Calculated properties

Formula & Symmetry & System & Functional & Remark & Volume per atom [Å3/atom] & experimental value \\
\hline
tetragonal TiZrHf2O8 & P-42m, No. 111 & (001) in-plane biaxial strain of -1.5% & LDA & - & 10.2 & - \\
monoclinic ordered Ga1.5Al0.5O3 & Cm, No. 8 & (010) in-plane biaxial strain of -1% & MACE-MPA-0+D3(BJ) (machine-learned potential) & - & 10.2 & - \\
hexagonal cadmium telluride (CdTe) & P6422, No. 181 & - & Stillinger-Weber (force field) & - & 32.5 & CdTe (F-43m): volume 34.01 Å³/atom (diffraction) \\
rhombohedral ordered Sn0.5Ge0.5Se & R-3m, No. 166 & - & PBE & - & 25.2 & - \\
orthorhombic ordered W0.25Mo0.75Te2 & Pmm2, No. 25 & - & rev-vdW-DF2 & - & 25.4 & - \\
tetragonal strontium titanate (SrTiO3) & P4mm, No. 99 & - & RPBE+U & - & 12.7 & SrTiO3 (Pm-3m): volume 11.85 Å³/atom (diffraction) \\
tetragonal GaNaTe2 & I4/mcm, No. 140 & - & PBEsol & - & 27.6 & - \\
4H-BaMnO3 & P63/mmc & +3% biaxial strain in the (11-20) plane & PBEsol & not the ground state & 13.1 & unstrained BaMnO3 (R-3m): volume 12.93 Å³/atom (diffraction) \\
ScRh3Co3P4 & Pm & -3.6% uniaxial strain along [010] & PET-OMat-S (machine-learned potential) & - & 12.7 & - \\
tetragonal Al2GaP3 & I-4m2, No. 119 & - & PET-OMat-S (machine-learned potential) & - & 20.9 & - \\
TaNbP2 & P-6 & - & PET-OMat-S (machine-learned potential) & - & 18.2 & - \\
cubic CdAgMg2 & Fm-3m, No. 225 & P = 2 GPa & PBEsol & - & 18.4 & - \\